Formula & Symmetry & Case & experiment & Theory & Remark & Calculated band-gap energy [eV] \\
\hline
bromellite (BeO) & - & r2SCAN-optimized structure & band gap 10.6 eV & DFT-HSE06 & - & 9.58 \\
MnBaO3 & P6_3mc & DFT+U geometry obtained with the r2SCAN functional & - & r2SCAN0 & - & 4.92 \\
CdMoTeO6 & P-421m & - & band gap 3.59 eV (tetragonal) & HSE06, corrected for spin-orbit coupling & - & 4.50 \\
orthorhombic SrPbO3 & Pnma & - & band gap 1.76 eV (optical) & HSE06, corrected for spin-orbit coupling & - & 1.40 \\
stannite SnZnCu2Se4 & - & - & SnZnCu2Se4 (kesterite, I-4): band gap 1.0 eV (approximate value) & HSE06+D3 & - & 0.80 \\
LuLa3Se6 & Pnnm & structure relaxed with r2SCAN+rVV10 & band gap 1.26 eV (powder, diffuse reflectance) & G₀W₀@r2SCAN, plus r2SCAN's shift by spin-orbit coupling & - & 1.32 \\
MgB4 & Pnma & - & - & rev-vdW-DF2 & - & 0.34 \\
IrSe2 & Pnma & r2SCAN-optimized structure & optical gap 1.0 eV (300 K, direct, approximate) & DD-r2SCANH & without spin–orbit coupling, which may invert its bands & 0.49 \\